| compound | measured | theory | result |
|---|---|---|---|
| NaCl-type BaSe | volume = 35.94 Å³/atom (diffraction) | PBEsol+SOC | average volume per atom 35.1 A^3/atom |
| CrVO4-type AlO4P | AlO4P (phase not stated): formation enthalpy = -1733.8 kJ/mol (single crystal, 298 K) | r2SCAN meta-GGA | formation energy per atom -2.81 eV atom⁻¹ |